Experiment gives Si3N4 (Fd-3m) a formation enthalpy of -776 kJ/mol (powder, oxide melt drop solution calorimetry). With PET-OMat-S (machine-learned potential), we obtain for gamma-Si3N4 a formation enthalpy of -1.0 eV/atom.
With HSE06@PBE, we obtain for InAl3O6 (space group Cm) a calculated band gap of 5.0 eV.
Calculations on CsLuC2O6 (space group C2/c) (at a pressure of 20 GPa) with DFT (PBEsol) (remark: without LO-TO splitting) yield a highest optical phonon frequency at Γ of 1602 1/cm.
With PET-MAD-S 1.6 (machine-learned potential), we obtain for In4CN3 (space group Pm-3m) (in the unit cell of Zr4CN3) a compression modulus of 205 GPa.
Calculations on ordered W0.5Mo0.5O3 (space group P4mm) (at a pressure of 1.5 GPa) with PBE0@PBE yield a calculated E_g^dir of 2.423 eV.
Experiment gives unstrained CuInSe2 (I-42d) a band gap of 1.04 eV (298 K). With DFT (PBE), we obtain for α-CuInSe2 (under biaxial strain of +1% in the (001) plane) a calculated band gap of 0.0 eV.
With GW (G0W0@PBE), we obtain for CaPbS2 (space group R-3m) a calculated band gap of 2.5 eV.
With DFT (PBE), we obtain for SnPbSi2O8 (space group Pmmm) an electron effective mass m* of 0.22 m0.
With DFT-LDA, we obtain for Al3P2As (space group Pmm2) ([001]–[100] shear strain: +2.4%) a calculated band gap of 1.1 eV.
With DFT (PBE), we obtain for BaSrHf2S6 (space group P-6m2) a density ρ of 5.128 g/cm^3, a ⟨d_NN⟩ of 2.716 Å, a lattice parameter a of 6.845 Å, a cell length c of 6.179 Å and a ⟨d_NN⟩ (Hf site, 6-fold coordination) of 2.539 Å.
Calculations on ordered Al0.75Ga0.25P (space group P-43m) with DFT (PBE) yield a lattice parameter a of 5.506 Å, a density ρ of 2.731 g/cm^3 and a ⟨d_NN⟩ of 2.383 Å.
Calculations on ordered NiGe0.125Si0.875 (space group Cm) (under biaxial strain of -0.5% in the (001) plane) with DFT (PBEsol) yield a density of states within about 0.4 eV of the Fermi energy of 0.274 states/eV per atom, an E_strain of 0.548 meV/atom and a mean biaxial stress (tension positive) of -1.498 GPa.